Computed values

triclinic CoSnF₇ in No. 2 | r²SCAN+U+rVV10 | calculated smallest direct gap 2.82 eV
chalcopyrite zinc tin arsenide(213) | r²SCAN+rVV10 (remark: may be polar) | specific surface energy 0.94 J m⁻²
monoclinic Zr₂Pt₂GeSi in No. 11 | r²SCAN+D4 | calculated energy band gap 0.00 eV
Sr3MnO5 in P21/m | r²SCAN+U | maximum local magnetic moment 2.59 μB | μ0M 0.00 T | ferromagnetic stabilization energy relative to the lowest competing magnetic order -16 meV per magnetic atom
triclinic InNb₃O₆ in No. 1 | DFT-r2SCAN | mean atomic volume 13.8 Å³ per atom
W9Se13S17 in P1 | r²SCAN+rVV10 | mean atomic volume 22.7 Å³ per atom
orthorhombic cuprous ferrite in No. 29 | r²SCAN+U | maximum local magnetic moment 3.67 μB | μ0M 0.00 T | ferromagnetic stabilization energy relative to the lowest competing magnetic order -174 meV per magnetic atom; vs lab value: CuFeO2 (delafossite, rhombohedral, R-3m): saturation moment per atom = 1.25 μB (powder, in a saturating field, 8 K, pulsed-field magnetization); CuFeO2 (R-3m): ordered moment = 4.4 μB (for Fe, by neutron diffraction)
rhombohedral lanthanum borate in No. 160 | DFT-HSE06 | heat of formation -3.14 eV atom⁻¹
monoclinic BaGa₂MoS₆ in No. 7 | DFT-r2SCAN | magnetization M 0.00 μB/atom
tetragonal Sc₃TiO₂N₂ in No. 123 | DFT-r2SCAN | magnetization M 0.00 μB/atom
tetragonal pentatitanium trisilicide in No. 140 | the RPA on the bulk modulus (on r²SCAN's orbitals) | bulk modulus in the random-phase approximation 143 GPa; vs lab value: Ti5Si3 (P63/mcm): bulk modulus = 140 GPa (single crystal, Hill average of elastic constants measured by resonance)
hexagonal WNi₃P₄ in No. 187 | r²SCAN+rVV10 | mean atomic volume 12.8 Å³ per atom
orthorhombic CoNb₄SiTe₂Se₂ in No. 72 | r²SCAN+rVV10 | mean atomic volume 22.4 Å³ per atom
orthorhombic ScHfMn₂Be₂ in No. 44, nonmagnetic calculation | DFT-r2SCAN | heat of formation 0.00 eV atom⁻¹
monoclinic vanadium oxyphosphate in No. 11, start: r²SCAN | G0W0@r²SCAN | lowest direct QP gap from one-shot GW starting from r2SCAN 3.03 eV | difference between the direct and fundamental band gaps (G0W0 from r2SCAN) 0.02 eV
hexagonal Pt₄CuSb₃ in No. 194 | r²SCAN+rVV10 | mean atomic volume 18.8 Å³ per atom
monoclinic PdHfO₄ in No. 13 | DFT-r2SCAN | crystal density 8.43 g/cm3 | E_hull (compound itself excluded from the hull) 92 meV atom⁻¹ | E_coh 5.67 eV atom⁻¹
vanadium dioxide(M2) in No. 12 | r²SCAN+U | calculated smallest direct gap 0.73 eV
orthorhombic nickel digermanide in No. 64, nonmagnetic calculation | DFT-r2SCAN | crystal density 7.62 g/cm3 | E_coh 4.22 eV atom⁻¹ | electronic density of states at the Fermi level N(EF) 0.367 per eV per atom
hexagonal La₂RhSe in No. 194 | DFT-r2SCAN | crystal density 6.82 g/cm3 | E_hull (compound itself excluded from the hull) 194 meV atom⁻¹ | electronic density of states at the Fermi level N(EF) 1.08 per eV per atom
Hf5Fe2Cu in P3m1 | DFT-r2SCAN (remark: the magnetic order is undecided) | magnetization M 0.43 μB/atom
monoclinic Zn₄PF₅ in No. 4 | r²SCAN+rVV10 | calculated energy band gap 2.50 eV
monoclinic LiFe₃Mo₂O₈ in No. 12 | r²SCAN+U | bulk modulus B 169 GPa
tetragonal TiIn₂Ge in No. 139 | DFT-r2SCAN | heat of formation -0.07 eV atom⁻¹